As measured, Ni0.5Pt0.5 (alloy, Fm-3m) has an ordered moment of 0.28 μB (for Ni, magnetic diffuse neutron scattering). With PBEsol, we obtain for L10 NiPt a DOS near EF (about ±0.4 eV) of 1.511 states/eV per atom, a near-EF spin polarization of -32.86 % and a largest on-site spin moment of 0.684 μ_B.
With PBEsol, we obtain for Ta2FeIr2NiZn2 in P-4m2, no. 115 a DOS near EF (about ±0.4 eV) of 0.477 states/eV per atom.